| crystal | space group | system | measured | functional | volume [Å³ per atom] |
|---|---|---|---|---|---|
| Al₄Ga₃Ba₂Ge | #115 | (001) in-plane biaxial strain of +3% | - | PET-MAD-S 1.6 (machine-learned potential) | 23.6 |
| rocksaline WMgN₂ | - | (0001) in-plane biaxial strain of +1% | - | DFT-HSE06 | 9.8 |
| AlSCl | #160 | uniaxial strain ε = -0.8% along [11-20] | - | rev-vdW-DF2 | 23.0 |
| Cs2NaLaF6 | I4/m | - | - | PET-MAD-S 1.6 (machine-learned potential) | 19.7 |
| ZrTiSe4 | P2/m | -2% biaxial strain in the (001) plane | unstrained ZrTiSe4 (P2/m): volume = 23.13 Å³/atom (diffraction) | HSE06+D3(BJ) | 21.3 |
| rock-salt InP | Fm-3m | +2.4% uniaxial strain along [110] | unstrained InP (F-43m): volume = 25.27 Å³/atom (diffraction) | r2SCAN+D3(BJ) | 20.5 |
| Ag2In4BiSbTe4 | C222 | - | - | DFT-r2SCAN | 35.1 |
| C₂As₂F₁₂N₂Te₄ | #14 | - | - | rVV10 | 18.5 |
| AgGaTe2 | Amm2 | - | AgGaTe2 (I-42d): volume = 29.51 Å³/atom (diffraction) | DFT-r2SCAN | 31.2 |
| InRbI₄O₁₂ | #5 | (001) in-plane biaxial strain of -0.5% | - | DFT-r2SCAN | 17.1 |
| KSbI₄ | #12 | - | - | HSE06+D3(BJ) | 40.1 |
| GaFeY | #129 | (110) in-plane biaxial strain of +2% | - | WC | 19.0 |